Calculated properties

LaPd2Pt2Ag (Imm2), on the lattice of SrPd2Pt2Ag by HSE06 → calculated band gap 0.00 eV
ScTiPt2 (P4/mmm), on the lattice of ScTiNi2 by r2SCAN+rVV10 → calculated band gap 0.00 eV
V4SnB2Se (P-6m2, #187), on the lattice of V4SnC2Se by PBEsol+DMFT → calculated band gap 0.00 eV
YZnSbS (R-3m, #166) by DD-RSH-CAM → calculated band gap 0.85 eV
lithium lead fluoride Li2PbF6 (P-31m, #162) by HSE06 → calculated band gap 5.28 eV
sodium magnesium antimonide NaMgSb (P4/nmm, #129) by HSE06 → calculated band gap 1.59 eV
Bi2Se2Te (Immm) by DD-r2SCANH → calculated band gap 0.81 eV; vs observed: Bi2Se2Te (alloy, R-3m): band gap 0.25 eV (ARPES at 10-80 K)
Cs2RbTlPd2S4 (Cm) by optB86b-vdW → calculated band gap 1.11 eV
ordered Sn0.25Ge0.75S (Pm, #6), +2.4% biaxial strain in the (001) plane, other dimensions held by HSE06 → calculated band gap 1.74 eV; vs observed: Sn0.25Ge0.75S (Pnma): band gap 1.4 eV (nanostructure, diffuse reflectance)
ordered Ga0.4Al0.6Sb (R3m, #160), at 4 GPa by HSE06 → calculated band gap 1.49 eV
Sc3Al3PNO6 (Cm, #8) by GW (G0W0@HSE06) → calculated band gap 3.74 eV
gallium aluminum nitride GaAl2N3 (I-4m2, #119) by HSE06 → calculated band gap 4.49 eV; vs observed: GaAl2N3 (alloy, P63mc): band gap 4.87 eV (film, optical transmittance and reflectance)
CuInTe2 (I-42d) by HSE06 → calculated band gap 0.97 eV; vs observed: band gap 0.95 eV
zinc hafnium nitride ZnHfN2 (I-42d, #122), +1.6% biaxial strain in the (001) plane by QSGW → calculated band gap 3.82 eV
BaAl2Se2Te2 (Cccm), +2% uniaxial strain along [100], other dimensions held by PBEsol → calculated band gap 2.00 eV
Heusler MnCo2Ge, +1.6% uniaxial strain along [111] by LAK → calculated band gap 0.00 eV; vs observed: unstrained MnCo2Ge (L21 Heusler, Fm-3m): band gap 0 eV (metallic, no gap)
TiRhAl2 (I4/mmm), at 4.5 GPa by r2SCAN → calculated band gap 0.00 eV
Mg-Au-Ga compound Mg6AuGa (I4/mmm, #139) by HSE06 → calculated band gap 0.00 eV
Ga6PAs5 (P-4m2, #115), on the lattice of Al6PAs5 by r2SCAN0 → calculated band gap 2.40 eV
SiC (P42/mnm), -1% uniaxial strain along [100] by PBE0 → calculated band gap 3.71 eV; vs observed: unstrained SiC (6H, P63mc): band gap 3.05 eV
lanthanum indium mercury silicide LaIn2HgSi (I4mm, #107) by HSE06 → calculated band gap 0.00 eV
Sr2Ca2Cd2P2BiSb (Cm) by optB88-vdW → calculated band gap 0.33 eV
Mo-Ag compound Mo7Ag (P4/mmm, #123) by HISS → calculated band gap 0.00 eV
V-Ru-Co-Pt compound V2Ru2Co3Pt (Fmmm, #69) by HSE06 → calculated band gap 0.00 eV
Sr-Ag-In compound SrAgIn (Imm2, #44), -2.25% biaxial strain in the (001) plane, other dimensions held by r2SCAN+rVV10 → calculated band gap 0.00 eV
AsSAt (P21/m, #11) by HSE06 → calculated band gap 1.66 eV
InGa5PSb5 (P3m1, #156) by r2SCANh+SOC (remark: doubtful: the k-points may have missed a band edge, or a crossing of bands) → calculated band gap 0.47 eV
hafnium platinum germanide HfPtGe2 (P4/nmm, #129) by HSE06 → calculated band gap 0.00 eV
Hf3PtSe8 (P-3m1), +1.6% biaxial strain in the (0001) plane, other dimensions held by HSEsol+SOC → calculated band gap 0.77 eV
Na2AgCl3 (Immm), +2% biaxial strain in the (001) plane, other dimensions held by PBE0 → calculated band gap 4.69 eV
ordered SnSe0.5Te0.5 (R-3m, #166), on the lattice of Pb2SeTe by r2SCAN (remark: doubtful: the gap is so narrow that the bands may be crossed or inverted) → calculated band gap 0.11 eV
NiSi (Imma), on the lattice of NiAl by GAM (remark: doubtful: it relaxed to a cell whose proportions differ from the given one's by over 8%) → calculated band gap 0.00 eV; vs observed: unstrained NiSi (Pnma): band gap 0 eV (metallic, no gap)